DFT results

r2SCAN+rVV10 gives Cu2ZnSiSeS3 (001) (Cm) a χ (semilocal DFT) of 3.29 eV and a semilocal IP of 4.75 eV.
r2SCAN+rVV10 gives TaNiB (131) (Cmcm) (no spin) a surface energy σ of 3.4 J m-2.
r2SCAN, from the elastic constants predicts that Ba2SrWO6 (C2/m) has a polycrystalline longitudinal sound velocity of 4.94 km/s, a S-wave velocity VS of the polycrystalline aggregate of 2.37 km/s and a θD from the elastic constants Cij of 310 K.
r2SCAN+rVV10 predicts that Ba3BiAs4 (Immm) has a formation enthalpy of -1.0 eV atom⁻¹.
DFT-HSE06 gives beta-GeSe2 a calculated direct band gap of 2.44 eV. Experiment gives it a band gap of 2.5 eV (crystalline).
DFT-r2SCAN gives Nb4W2Mo3 (P-3m1) a formation enthalpy of -0.1 eV atom⁻¹.
DFT-r2SCAN gives A15 Ta3Sn (221) a work function φ of 4.0 eV.
DFT-r2SCAN gives ScZr4N4 (C2/m) a rigidity modulus of 123 GPa and a modulus of elasticity in tension of 308 GPa.
DFT-r2SCAN gives CaSc2O4 (302) (Pnma) a surface energy σ of 1.4 J m-2.
DFT-HSE06 gives Cs2CaTe2 (Ibam) a calculated Eg of 3.0 eV.
DFT-r2SCAN predicts that Ti3W(PO4)6 (R3) has a cell volume per atom of 14 Å³/atom.
a learned potential, at 300 K with vibrations, on a structure that the potential relaxed and DFT didn't predicts that D88 Ti5Si3 has a vibrationally corrected equilibrium volume at room temperature (machine learning interatomic potential) of 15.45 Å³/atom. When it is measured, the volume is 15.57 Å³/atom (diffraction).
MS2 gives ordered Hf0.5Ti0.5Pd3 (P63/mmc) a total magnetic moment per atom of 0.0 μB per atom.
DFT-r2SCAN gives CaMg8Pd4 (I4/mmm) a bulk modulus B of 69 GPa.
r2SCAN+rVV10 predicts that Sc4In2O (I4/mmm) has a formation enthalpy of -1.3 eV atom⁻¹.
rev-vdW-DF2 predicts that SnSe3 (P21/m) has a total magnetic moment per atom of 0.0 μB per atom.
HSEsol gives ZrSnSe4 (Imm2) a calculated direct band gap of 1.33 eV, a calculated energy gap including spin-orbit interaction of 0.83 eV, a density of 5.54 g/cc and an energy relative to competing phases of 36 meV atom⁻¹.
r2SCAN+rVV10 gives TlGe3SbTe5 (10-17) (R3m) a surface energy σ of 0.4 J m-2.
DFT-r2SCAN predicts that Sc24CuZn12N12 (Amm2) (no spin) has a cell volume per atom of 15 Å³/atom.
the study of a defect (r2SCAN, against HSE06's band edges, with one trapped carrier's self-interaction removed) gives Sr substituting for Sc in Sc2O3 (R-3c) a ΔEf of the defect at midgap under optimal growth conditions for its formation of 0.94 eV.
r2SCAN+rVV10 predicts that ordered Mg0.75Zn0.25Se (P-43m) (remark: no self-trapped carrier was found) has a self-trapped hole (STH) binding energy of 0.00 eV.
DFT-r2SCAN predicts that cubic SnTe (111) has a surface energy σ of 0.2 J m-2.
DFT-r2SCAN predicts that RbDyZnTe3 (Cmcm) (remark: 4f levels left out) has a calculated Eg of 1.8 eV.
DFT-r2SCAN predicts that Mn4FeAl5 (P4/mmm) (transition: Néel) has an energy of the disordered local moment (DLM) state above the ordered state of 132 meV per spin, a ratio of spin-disordered to spin-ordered local moment magnitude of 96 % and a pressure change ΔP induced by magnetic disorder of -0.8 GPa.